Calculated properties

At the HSE06@PBE level, a sheet of Ga4Se3S shows an electron affinity (EA) of 3.41 eV.
According to HSE06@PBE, HfSiC2 (11-20) (space group R3m) (9.9 Å thick) has a calculated lowest direct bandgap of 1.694 eV.
According to HSE06@PBE, zinc silicon nitride (11-20) (space group R3m) (4.6 Å thick) has a calculated bandgap of 2.26 eV.
At the MACE-MPA-0 (machine-learned potential) level, ordered In0.5Ga0.5Te (space group I222) shows a volume per atom of 31.3 Å³ per atom.
According to PBE, Ni2FeMn (space group Pmmm) has an electronic density of states near the Fermi level (within about 0.2 eV) of 0.869 states/eV per atom, an average Fermi velocity of 3.063 10⁵ m/s, a spin polarization ratio near the Fermi energy of -47.59 % and a highest spin moment of any atom of 3.320 Bohr magnetons.
According to r2SCAN+rVV10, a neutral Mo vacancy in 2H-MoS2 (space group P63/mmc) (24-atom cell, S-rich) (remark: doubtful: it includes the strain energy of another functional's geometry) has an energy of formation of 3.94 eV.
According to PBE+D4, ordered Al0.25In0.75P0.5As0.5 (space group Fmm2) (remark: doubtful: it includes the strain energy of another functional's geometry) has a formation energy of -0.24 eV/atom.
According to PBEsol, MgHg2ZnS4 (space group Pmm2) has a unit-cell parameter a of 4.013 Å, a b-axis length of 4.022 Å and a lattice constant c of 11.44 Å.
At the LDA level, neutral O at an interstitial site (O_i) in ordered Zr0.2Ti0.8N (space group I4/m) (30-atom cell, μ_i = μ_i(pure element)) (remark: doubtful: it includes the strain energy of another functional's geometry) shows an energy of formation of 0.60 eV.
According to PBE, 3C-SiC (space group F-43m) has a volume per atom of 10.6 Å³ per atom. Experiment gives it a volume of 10.35 Å³/atom (diffraction).
According to LDA, an As dopant on a Si site (As_Si) (site 6 of 8) in Ge3Si4 (space group Imm2) (1 out of 16) has a substitution energy E_sub of 0.50 eV.
At the PBE level, a N dopant on an O site (N_O) (next to 1 Ge and 2 Si) in ordered Ge0.5Si0.5O2 (space group Cmmm) (25% N-doped, +2% (001) epitaxial strain ({001} in tetragonal indexing)) shows a calculated max. energy gap near E_F of 1.074 eV and a calculated highest occupied to lowest unoccupied eigenvalue gap of 0.267 eV.